First-principles data

Al2GaAs3 in P3m1 (biaxially strained by +1.6% in the (11-20) plane) was studied in HSE, where its computed direct gap Eg,dir equals 1.729 eV.

Measurements on HfSe2 (P-3m1) find a smallest direct gap of 2.02 eV (1T, reflectivity). Within CAM-B3LYP, CdI2-type HfSe2 is found to have a computed direct gap Eg,dir of 4.817 eV.

Within r2SCAN+D3(BJ), Cu2AgFrSe2 in C2/m ((010) biaxial strain, ε∥ = +2%, ε⊥ = 0) is found to have a computed direct gap Eg,dir of 1.833 eV.

YCdRbBr5Cl in P1 was studied in GGA-PBEsol, where its computed direct gap Eg,dir equals 3.351 eV.